First-principles data

According to DFT-PBEsol, eta′-Cu6Sn5 ((001) plane strained biaxially by +2%) has a unit cell dimension a of 11.11 angstrom, a b of 7.406 angstrom, a unit cell dimension c of 9.618 angstrom, a mass per unit volume of 8.282 g/cm³, an average nearest-neighbor distance of 2.598 angstrom and a smallest first-neighbour distance of tin of 2.632 angstrom. As measured, Cu6Sn5 (C2/c) has a = 11.022, b = 7.282, c = 9.827 Å (on the paper's own axes). As measured, unstrained Cu6Sn5 (NiAs type, P63/mmc) has a density of 8.28 g/cm³. At the PET-OMAD-S (machine-learned potential) level, ScCu6Al6 intermetallic (Immm) shows a ΔE_f of -0.4 eV atom⁻¹. According to DFT-PBE, MnCuCd2 intermetallic (P4/mmm) ((001) plane strained biaxially by +2.4%) has a unit cell dimension a of 3.170 angstrom, a unit cell dimension c of 6.888 angstrom, a mass per unit volume of 8.237 g/cm³, an average nearest-neighbor distance of 2.800 angstrom, a smallest first-neighbour distance of manganese of 2.882 angstrom and a longest Mn bond length in the first coordination shell of 3.170 angstrom. According to optB88-vdW, SnBrI (P3m1) has a second-order elastic constant C33 of 19.85 GPa and a second-order elastic constant C44 of 7.62 GPa.